CsNa2Bi in R-3m, neutral H interstitial, 32-atom cell, from the pure elements by DFT (LDA) (remark: doubtful: it includes the strain energy of another functional's geometry) -> formation energy 0.91 eV
cubic barium magnesium molybdenum oxide Ba2MgMoO6 in Fm-3m, Cl on the O site, on 1 of 24 sublattice sites by DFT-HSE06 (remark: doubtful: the cells may be in different spin or electronic states, so their differences needn't come from the stated change) -> calculated widest band gap in the vicinity of the Fermi level 3.159 eV, net spin magnetic moment per cell 0.000 μ_B, largest atomic spin magnetic moment 0.256 μ_B; vs observed: undoped Ba2MgMoO6 (Fm-3m): band gap 2.7 eV (powder, diffuse reflectance)
monoclinic AlGaInB2Sb5 in Cm by DFT-r2SCAN -> mass per unit volume 5.506 g/cm³, average nearest-neighbor distance ⟨d_NN⟩ 2.436 Å, lattice parameter along the a axis 21.50 Å, cell parameter along the b axis 4.108 Å, c lattice constant 5.982 Å, angle between the a and c axes of the conventional cell 106.1 °
monoclinic tantalum vanadium boride Ta3VB4 in Cm by PET-MAD-S 1.6 (machine-learned potential) -> compression modulus 251 GPa
hexagonal La-Nb-Bi compound La3NbBi5 in P63/mcm by vdW-DF2 -> DOS within ~0.4 eV of E_F 0.702 states/eV per atom
orthorhombic cadmium zinc sulfide CdZn3S4 in Pmn21 by DFT-PBEsol -> ΔE_f -0.76 eV/atom
orthorhombic vanadium cobalt nickel silicide VCo2NiSi5(100) surface in Imm2, thickness t = 7.5 Å by DFT (LDA) -> calculated E_gap 0.00 eV
orthorhombic Ca-Ni-Pd-Ga compound CaNi2Pd2Ga6 in Amm2 by DFT-PBEsol -> volume 15.6 Å3/atom
SrRhCoAs2 in I-4m2 by DFT-HSE06 (remark: doubtful: it includes the strain energy of another functional's geometry) -> ΔE_f -0.66 eV/atom
Zr-Sn compound Zr8Sn, (110)-oriented slab, approximately 14 Å thick, {100} in cubic notation by DFT-HSE06 -> E_vac − E_F 3.91 eV
Zr3IrRhAuZn3 in P3, neutral Zn vacancy, 27-atom cell by r2SCAN+SOC -> DOS within ~0.4 eV of E_F 0.576 states/eV per atom
hexagonal lanthanum nickel antimonide LaNiSb(11-20) surface in P63/mmc, thickness t = 10.9 Å by r2SCAN+rVV10 -> E_vac − E_F 3.69 eV
tetragonal scandium aluminum silicide ScAl2Si in I-4m2, neutral vacant Sc site, cell size N_atoms = 36 by DFT-HSE06 -> DOS within ~0.4 eV of E_F 0.299 states/eV per atom
rhombohedral cesium potassium cadmium phosphide Cs2K2CdP2(11-20) surface in R-3m, thickness t = 5.8 Å by DFT-HSE06 -> γ_surf 0.20 J m⁻²
trigonal Ga2TeSe in P3m1, free-standing 2D crystal, 3-layer-thick film by rev-vdW-DF2 -> calculated E_gap 0.51 eV; vs observed: GaTe0.5Se0.5 (alloy, monoclinic, C2/m): band gap 1.8 eV (nanostructure, photoluminescence)
Mg2LaY2 in Cmcm, (001) surface, 5.5 Å film by vdW-DF-C09 -> DOS within ~0.2 eV of E_F 1.280 states/eV per atom
orthorhombic Ca-Cu-In compound CaCuIn2(010) surface in Cmcm, thickness t = 16.0 Å by DFT (LDA) -> γ_surf 0.90 J m⁻²
In3Al2P3Sb2 in Cm, (010) surface, 8.4 Å film by DFT-PBEsol -> calculated E_gap 1.08 eV
tetragonal rhodium cobalt phosphide RhCoP(100) surface in P4/nmm, thickness t = 8.8 Å by DFT-HSE06 -> calculated E_gap 0.00 eV
orthorhombic TlGeI3(010) surface in Pnma, thickness t = 4.3 Å by DFT-r2SCAN -> γ_surf 0.10 J m⁻²
tetragonal ruthenium aluminum boride Ru4Al3B2 in P4/mmm by rev-vdW-DF2 -> DOS within ~0.4 eV of E_F 0.281 states/eV per atom
Z phase (CrNbN), vanadium on the Nb site, doped with 12.5% vanadium by DFT-r2SCAN -> DOS within ~0.4 eV of E_F 0.387 states/eV per atom
rhombohedral Sr-Ca-Mg-Ga compound SrCa2Mg2Ga2(11-20) surface in R-3m, thickness t = 12.1 Å by DFT-HSE06 (remark: doubtful: it includes the strain energy of another functional's geometry) -> γ_surf 0.79 J m⁻²
tetragonal U-Ir-Ga compound UIrGa5 in P4/mmm, neutral vacant Ir site, 28-atom cell, chemical potentials of the pure elements by DFT-PBEsol (remark: doubtful: the cells may be in different spin or electronic states, so their differences needn't come from the stated change) -> formation energy 2.62 eV